First-principles data

Ga2Ho3Mg3Rh [P-62m] by r²SCAN → volume per atom 21.6 A^3/atom
Pd3Zn4 [R-3m] by r²SCAN → volume per atom 14.0 A^3/atom
Bi3Pd2Sn4 [R-3m] by r²SCAN → volume per atom 26.8 A^3/atom
O2V [Pbcn], no spin by r²SCAN → volume per atom 9.5 A^3/atom [experimental value: O2V (P21/c): volume = 9.84 Å³/atom (diffraction)]
elpasolite CoCs2F6K, no spin by r²SCAN+U → volume per atom 17.5 A^3/atom
Ho6Rh2Au [P-6] by r²SCAN → volume per atom 24.3 A^3/atom
F3RuS [Cc] by r²SCAN → volume per atom 14.8 A^3/atom
CsMg4Sn2 [R-3m] by r²SCAN → volume per atom 31.1 A^3/atom
CrO5V [Cc] by r²SCAN+U → volume per atom 9.9 A^3/atom
Na3Se [Pm-3m] by GGA-PBE → volume per atom 25.1 A^3/atom
Ag2Li2Sr [I4/mmm] by r²SCAN → volume per atom 23.2 A^3/atom
Cu2Na2Te3Zn [P63mc] by r²SCAN → volume per atom 25.1 A^3/atom
CrPZr [Pnma] by r²SCAN → volume per atom 15.4 A^3/atom
Ni2AlGeSi2 [R3m] by r²SCAN → volume per atom 13.7 A^3/atom
Cu7Mn2O8 [C2/m] by r²SCAN → volume per atom 12.2 A^3/atom
KVOF3 [Aea2] by r²SCAN+rVV10 → volume per atom 16.1 A^3/atom
simple cubic Sb by r²SCAN+rVV10 → volume per atom 28.9 A^3/atom [experimental value: volume = 31.55 Å³/atom (diffraction)]
MgCoFeO4 [Imma] by HSE → volume per atom 10.3 A^3/atom
Co2Gd4Mg3 [P2/m] by r²SCAN → volume per atom 24.8 A^3/atom
B6EuMnRe [Imm2] by GGA-PBE → volume per atom 9.7 A^3/atom
Pb3Zr5 [P63/mcm] by r²SCAN → volume per atom 23.6 A^3/atom [experimental value: volume = 23.04 Å³/atom (diffraction)]
Li5V4O9 [P1] by r²SCAN+U → volume per atom 8.6 A^3/atom
GdPtSi2 [Cmcm] by r²SCAN → volume per atom 18.3 A^3/atom
As2Ba2Mn [Ibam] by r²SCAN → volume per atom 31.0 A^3/atom
Ce3O10U2 [Immm] by r²SCAN+U → volume per atom 13.7 A^3/atom
As2PoTe2 [C2/m] by r²SCAN+rVV10 → volume per atom 29.8 A^3/atom
CsFe2O4 [P-1] by r²SCAN+U → volume per atom 15.5 A^3/atom
SiU [Pnma] by r²SCAN → volume per atom 18.5 A^3/atom
NiSn2 [Pa-3] by GGA-PBE → volume per atom 21.4 A^3/atom
AlB8TaZr2 [P6/mmm] by r²SCAN → volume per atom 9.5 A^3/atom
AcBr2I [P21/m] by rev-vdW-DF2 → volume per atom 35.4 A^3/atom
CuP2O6 [C2/c] by r²SCAN → volume per atom 12.5 A^3/atom